Ta5Ga3 (I4/mcm): theory against experiment

Lattice constant c
- calculated, DFT-r2SCAN: 5.096 Å
- measured: 5.112 Å (single crystal, 293 K, single-crystal X-ray diffraction)

Lattice constant a
- calculated, DFT-r2SCAN: 10.21 Å
- measured: 10.22 Å (single crystal, 293 K, single-crystal X-ray diffraction)

Formation energy
- calculated, DFT-PBE: -0.25 eV/atom
- calculated, PET-MAD-S 1.6 (machine-learned potential): -0.321 eV/atom
- calculated, DFT-PBEsol: -0.295 eV/atom
- calculated, DFT-r2SCAN: -0.325 eV/atom
- calculated, PET-OMat-S (machine-learned potential): -0.252 eV/atom
- measured: -226.4 kJ/mol, or -0.2933 eV/atom (formation enthalpy, powder, direct synthesis calorimetry at 1373 K)